Calculated properties

HSE06+D3(BJ) run on ZrCu2Cl6 in R3 finished: atomic volume = 22.6 Å³/atom
r2SCAN run on Ga in R-3m, P = 2 GPa finished: atomic volume = 20.9 Å³/atom [expt.: Ga (Cmcm) at ambient pressure: volume = 18.68 Å³/atom (257 K, diffraction)]
PBEsol run on InAuGe in F-43m finished: atomic volume = 21.8 Å³/atom
PET-OMAD-S (machine-learned potential) run on SnAl3 in Pm-3m finished: atomic volume = 18.9 Å³/atom
Stillinger-Weber (force field) run on ordered Cd0.6Zn0.4Se0.6S0.2Te0.2 in Cm finished: atomic volume = 26.1 Å³/atom
r2SCAN+SOC run on Al3CuSc2 in Cm finished: atomic volume = 17.6 Å³/atom
r2SCAN+D3(BJ) run on ordered HfTe2.5Se0.5 in Pm finished: atomic volume = 28.3 Å³/atom
HSE06 run on Ag3Ni2La in P6/mmm finished: atomic volume = 18.4 Å³/atom